DFT results

MoP2 (space group C2/m), +1.5% biaxial strain in the (001) plane by HISS => theoretical band gap Eg 0.00 eV [lab value: unstrained MoP2 (orthorhombic Cmc21): band gap = 0 eV (metallic, no gap)]
BeZnTe2 (space group Pmn21) by HISS+SOC => theoretical band gap Eg 2.61 eV
Ti2Pt3 (space group C2/m) by r2SCAN+D3(BJ) => D(E) averaged from about 0.2 eV below to about 0.2 eV above EF 0.802 states/eV per atom, polarization-averaged intraband plasma energy 3.172 eV, ⟨ρλ⟩ (orientational average) 13.76 10⁻¹⁶ Ω m²
CaHN (space group Pnma), on the lattice of SrHN by r2SCAN meta-GGA => lowest optical phonon frequency at Γ (imaginary shown as negative) -57.90 1/cm, mean electronic dielectric constant ε∞ 4.189, mean long-wavelength refractive index 2.047
InBNP (space group P3m1), pressure: 5 GPa by LAK => theoretical band gap Eg 0.47 eV
InGa6P7 (space group R3m), (0001) plane strained biaxially by +2% by HSE06 hybrid DFT (remark: without LO-TO splitting) => maximum zone-center phonon frequency (no LO-TO splitting) 390 1/cm
chalcopyrite AgAlSe2 (space group I-42d), +2% uniaxial strain along [001], other dimensions held by r2SCAN meta-GGA => static dielectric constant ε0 8.6
GaAl2B2As5 (space group R3m) by r2SCAN meta-GGA => unit-cell edge length a 3.768 Å, length of lattice vector c 46.71 Å, volumetric mass density 4.511 g/cm^3, mean NN distance 2.239 Å
BeZn2CdTe4 (space group P-42m) by GGA-PBEsol (remark: without LO-TO splitting) => maximum zone-center phonon frequency (no LO-TO splitting) 418 1/cm
MgAuP (space group P4/nmm) by r2SCAN meta-GGA => V/N 17.8 A^3/atom
TiGe (space group P63/mmc) by rSCAN => V/N 17.2 A^3/atom
SiTeS (space group Ima2) by r2SCAN+D4 (remark: doubtful: the cell and its end members may not have kept one structure) => enthalpy of mixing ΔH_mix from the Ibam end members SiS2 and SiTe2 32.62 meV atom⁻¹
LaIrZn (space group P-6m2), ε_[1-100] = +1.6%, uniaxial by HSE06 hybrid DFT => theoretical band gap Eg 0.00 eV
ordered Cs0.75Rb0.25Br (space group Cmmm) by r2SCAN meta-GGA => theoretical band gap Eg 4.86 eV
TiCo4Al3 (space group I4/mmm) by AM05 => magnetic moment per atom 0.09 μB per atom
YTiInAl (space group P4mm) by HSE06 hybrid DFT (remark: not the ground state) => bulk modulus B0 75 GPa
Y2Ir2Zn (space group Immm) by HSE06 hybrid DFT (remark: doubtful: it includes the strain energy of another functional's geometry) => ΔHf -0.88 eV atom⁻¹
RuIr2Ag (space group P3m1) by MACE-MPA-0 (machine-learned potential) => bulk modulus B0 237 GPa
Ga2Al2BiSb3 (space group C2) by TPSSh (remark: doubtful: it includes the strain energy of another functional's geometry) => enthalpy of mixing ΔH_mix from the I-42d end members GaAlBi2 and GaAlSb2 4.476 meV atom⁻¹
Sr2Ca2P2S (space group I4/mmm) by HSE06 hybrid DFT => theoretical smallest valence-to-conduction band gap at the same k-point 1.632 eV
CsOsF6 (space group R-3m) by r2SCAN+D3(BJ) => ΔHf -2.43 eV atom⁻¹
cubic BaF2 (space group Fm-3m), -3% biaxial strain in the (001) plane by PBE0 => theoretical band gap Eg 9.70 eV [lab value: unstrained BaF2 (cubic fluorite, Fm-3m): band gap = 11.0 eV]
ordered Sn0.125Ge0.75Si0.125 (space group P3m1) by N12 (remark: without LO-TO splitting) => maximum zone-center phonon frequency (no LO-TO splitting) 361 1/cm
Ni2B (space group I4/mcm), ε_[001] = +1.2%, uniaxial by r2SCAN meta-GGA => unit-cell edge length a 4.912 Å, length of lattice vector c 4.264 Å, volumetric mass density 8.277 g/cm^3, mean NN distance 2.112 Å, shortest center-to-vertex distance in the Ni coordination polyhedron 2.112 Å, longest Ni bond length in the first coordination shell 2.708 Å [lab value: unstrained Ni2B (CuAl2 type, I4/mcm): a = 4.99, c = 4.244 Å, density = 7.9 g/cm³]